First-principles data

1. intermetallic Ta5NbCd3Ag (Amm2): r²SCAN ρ_calc 12.82 g/cm³, average nearest-neighbour interatomic distance 2.828 angstrom, a-axis lattice constant 4.777 angstrom, b-axis length 4.778 angstrom, c-axis lattice parameter 16.37 angstrom, average distance between Ta and its 8 nearest neighbours 2.864 angstrom
2. rhombohedral potassium iodate: HSE ρ_calc 3.866 g/cm³, average nearest-neighbour interatomic distance 2.026 angstrom, a-axis lattice constant 6.276 angstrom, ⟨d_NN⟩ (K site, 12-fold coordination) 3.246 angstrom; vs expt.: KIO3 (P1): density = 3.93 g/cm³ (305 K)
3. intermetallic HfPtCu4 (F-43m): r²SCAN ρ_calc 13.12 g/cm³, average nearest-neighbour interatomic distance 2.545 angstrom, a-axis lattice constant 6.824 angstrom, ⟨d_NN⟩ (Pt site, 16-fold coordination) 2.860 angstrom
4. Ba3CoO6 (barium cobalt oxide) (C2/m): r²SCAN ρ_calc 5.960 g/cm³, average nearest-neighbour interatomic distance 2.074 angstrom, a-axis lattice constant 10.23 angstrom, b-axis length 5.938 angstrom, c-axis lattice parameter 6.243 angstrom, lattice parameter β (conventional cell) 123.6 degrees
5. ZrTiSi (Fmmm): r²SCAN ρ_calc 5.329 g/cm³, average nearest-neighbour interatomic distance 2.666 angstrom, a-axis lattice constant 5.131 angstrom, b-axis length 8.811 angstrom, c-axis lattice parameter 9.219 angstrom, ⟨d_NN⟩ (Zr site, 15-fold coordination) 3.102 angstrom
6. AgCu2C3N3S3 (Cm): HSE ρ_calc 2.885 g/cm³, average nearest-neighbour interatomic distance 1.500 angstrom, a-axis lattice constant 6.996 angstrom, b-axis length 12.10 angstrom, c-axis lattice parameter 5.997 angstrom, lattice parameter β (conventional cell) 111.9 degrees
7. Hg5S2Se3 (R3m): r²SCAN ρ_calc 7.702 g/cm³, average nearest-neighbour interatomic distance 2.618 angstrom, a-axis lattice constant 4.298 angstrom, c-axis lattice parameter 52.73 angstrom, ⟨d_NN⟩ (Hg site, 4-fold coordination) 2.634 angstrom
8. Hf2PbSrS5O (Imm2): GGA-PBEsol ρ_calc 6.420 g/cm³, average nearest-neighbour interatomic distance 2.431 angstrom, a-axis lattice constant 6.962 angstrom, b-axis length 8.809 angstrom, c-axis lattice parameter 6.985 angstrom, average distance between O and its 2 nearest neighbours 2.016 angstrom
9. intermetallic Sr4IrRu (P4/mmm): r²SCAN ρ_calc 5.674 g/cm³, average nearest-neighbour interatomic distance 3.126 angstrom, average distance between Ir and its 8 nearest neighbours 3.125 angstrom, average distance between Ru and its 8 nearest neighbours 3.130 angstrom
10. In2Ga4P3Sb3 (P3m1): r²SCAN ρ_calc 5.086 g/cm³, average nearest-neighbour interatomic distance 2.478 angstrom, a-axis lattice constant 4.207 angstrom, c-axis lattice parameter 20.59 angstrom, ⟨d_NN⟩ (P site, 4-fold coordination) 2.506 angstrom
11. TiRhP (titanium rhodium phosphide) (P-62m): r²SCAN ρ_calc 7.324 g/cm³, average nearest-neighbour interatomic distance 2.429 angstrom, a-axis lattice constant 6.249 angstrom, c-axis lattice parameter 3.655 angstrom, ⟨d_NN⟩ (Ti site, 11-fold coordination) 2.743 angstrom
12. CaBa2GeTe4 (P2/m): r²SCAN ρ_calc 5.093 g/cm³, average nearest-neighbour interatomic distance 3.236 angstrom, a-axis lattice constant 8.125 angstrom, b-axis length 4.679 angstrom, c-axis lattice parameter 8.158 angstrom, lattice parameter β (conventional cell) 109.3 degrees
13. Ta5NbC6 (tantalum niobium carbide) (P-62m): r²SCAN ρ_calc 12.21 g/cm³, average nearest-neighbour interatomic distance 2.166 angstrom, a-axis lattice constant 5.291 angstrom, c-axis lattice parameter 5.999 angstrom, average distance between Ta and its 3 nearest neighbours 2.180 angstrom, average distance between Nb and its 3 nearest neighbours 2.174 angstrom
14. LiTaN2 (lithium tantalum nitride) (I-42d): r²SCAN ρ_calc 6.830 g/cm³, average nearest-neighbour interatomic distance 1.996 angstrom, a-axis lattice constant 4.793 angstrom, c-axis lattice parameter 9.138 angstrom, ⟨d_NN⟩ (Li site, 4-fold coordination) 2.155 angstrom
15. Cu2GaAlS4 (I-4): HSE ρ_calc 3.884 g/cm³, average nearest-neighbour interatomic distance 2.284 angstrom, a-axis lattice constant 5.354 angstrom, c-axis lattice parameter 10.50 angstrom, average distance between S and its 4 nearest neighbours 2.304 angstrom
16. La2CuO2 (lanthanum copper oxide) (I4/mmm): r²SCAN ρ_calc 5.832 g/cm³, average nearest-neighbour interatomic distance 2.600 angstrom, a-axis lattice constant 4.086 angstrom, c-axis lattice parameter 12.73 angstrom, ⟨d_NN⟩ (Cu site, 22-fold coordination) 3.790 angstrom
17. NbW2RuC4 (niobium tungsten ruthenium carbide) (Cmm2): r²SCAN ρ_calc 12.10 g/cm³, average nearest-neighbour interatomic distance 2.184 angstrom, a-axis lattice constant 5.638 angstrom, b-axis length 5.847 angstrom, c-axis lattice parameter 5.077 angstrom, ⟨d_NN⟩ (Ru site, 6-fold coordination) 2.214 angstrom
18. Ga4NAs2P (P3m1): r²SCAN ρ_calc 5.133 g/cm³, average nearest-neighbour interatomic distance 2.239 angstrom, a-axis lattice constant 3.777 angstrom, c-axis lattice parameter 12.41 angstrom, mean first-shell distance ⟨R⟩ for the Ga site 2.307 angstrom
19. PdPt3Se4 (palladium platinum selenide) (C2/m): GGA-PBEsol ρ_calc 11.29 g/cm³, average nearest-neighbour interatomic distance 2.542 angstrom, a-axis lattice constant 12.10 angstrom, b-axis length 3.804 angstrom, c-axis lattice parameter 7.097 angstrom, lattice parameter β (conventional cell) 114.9 degrees
20. CaMgGe (Pnma): r²SCAN ρ_calc 3.284 g/cm³, average nearest-neighbour interatomic distance 2.861 angstrom, a-axis lattice constant 7.501 angstrom, b-axis length 4.440 angstrom, c-axis lattice parameter 8.320 angstrom, ⟨d_NN⟩ (Ge site, 9-fold coordination) 3.000 angstrom; vs expt.: b = 4.42, c = 8.34 Å (on the paper's own axes)
21. CoNi3Fe2 (P2/m): GGA-PBEsol ρ_calc 8.997 g/cm³, average nearest-neighbour interatomic distance 2.438 angstrom, a-axis lattice constant 4.312 angstrom, b-axis length 2.450 angstrom, c-axis lattice parameter 6.057 angstrom, lattice parameter β (conventional cell) 91.17 degrees
22. Sn5S2SeTe2 (C2/m): r²SCAN ρ_calc 5.871 g/cm³, average nearest-neighbour interatomic distance 2.951 angstrom, a-axis lattice constant 14.26 angstrom, b-axis length 4.296 angstrom, c-axis lattice parameter 10.49 angstrom, lattice parameter β (conventional cell) 119.2 degrees
23. Sr3AlPO3 (P63/mmc): r²SCAN ρ_calc 3.540 g/cm³, average nearest-neighbour interatomic distance 2.187 angstrom, a-axis lattice constant 5.684 angstrom, c-axis lattice parameter 12.37 angstrom, ⟨d_NN⟩ (Al site, 3-fold coordination) 1.673 angstrom
24. intermetallic YMoSn (P4/nmm): r²SCAN ρ_calc 7.463 g/cm³, average nearest-neighbour interatomic distance 2.900 angstrom, a-axis lattice constant 4.099 angstrom, c-axis lattice parameter 8.042 angstrom, ⟨d_NN⟩ (Sn site, 9-fold coordination) 2.967 angstrom
25. Be2ZnCd3Te6 (beryllium zinc cadmium telluride) (P1): GGA-PBEsol ρ_calc 5.764 g/cm³, average nearest-neighbour interatomic distance 2.541 angstrom, a-axis lattice constant 7.398 angstrom, b-axis length 7.445 angstrom, c-axis lattice parameter 7.517 angstrom, average distance between Cd and its 4 nearest neighbours 2.795 angstrom
26. AuGa2AlSb4 (gold gallium aluminum antimonide) (C2/m): r²SCAN ρ_calc 7.347 g/cm³, average nearest-neighbour interatomic distance 2.833 angstrom, a-axis lattice constant 14.86 angstrom, b-axis length 4.118 angstrom, c-axis lattice parameter 7.105 angstrom, lattice parameter β (conventional cell) 117.9 degrees
27. Ba2VS2Se2 (I4/mmm): r²SCAN ρ_calc 4.971 g/cm³, average nearest-neighbour interatomic distance 2.707 angstrom, a-axis lattice constant 4.706 angstrom, c-axis lattice parameter 16.52 angstrom, ⟨d_NN⟩ (V site, 6-fold coordination) 2.456 angstrom
28. Mg2Rh4ZnSi (magnesium rhodium zinc silicide) (P4/mmm): r²SCAN ρ_calc 8.509 g/cm³, average nearest-neighbour interatomic distance 2.580 angstrom, a-axis lattice constant 4.230 angstrom, c-axis lattice parameter 6.039 angstrom, ⟨d_NN⟩ (Zn site, 8-fold coordination) 2.637 angstrom
29. intermetallic Hf2V2W3 (R-3m): r²SCAN ρ_calc 14.56 g/cm³, average nearest-neighbour interatomic distance 2.648 angstrom, a-axis lattice constant 4.566 angstrom, c-axis lattice parameter 19.15 angstrom, ⟨d_NN⟩ (Hf site, 14-fold coordination) 2.970 angstrom
30. intermetallic MgNi2Al (Fm-3m): r²SCAN ρ_calc 5.581 g/cm³, average nearest-neighbour interatomic distance 2.535 angstrom, a-axis lattice constant 5.855 angstrom, ⟨d_NN⟩ (Ni site, 8-fold coordination) 2.535 angstrom
31. Ga2Al2PBi3 (Amm2): r²SCAN ρ_calc 6.116 g/cm³, average nearest-neighbour interatomic distance 2.565 angstrom, a-axis lattice constant 4.336 angstrom, b-axis length 8.684 angstrom, c-axis lattice parameter 12.28 angstrom, ⟨d_NN⟩ (Bi site, 4-fold coordination) 2.719 angstrom
32. Zn4CuSi (zinc copper silicide) (P4/mmm): r²SCAN ρ_calc 6.187 g/cm³, average nearest-neighbour interatomic distance 2.466 angstrom, a-axis lattice constant 4.056 angstrom, c-axis lattice parameter 5.761 angstrom, ⟨d_NN⟩ (Zn site, 10-fold coordination) 2.719 angstrom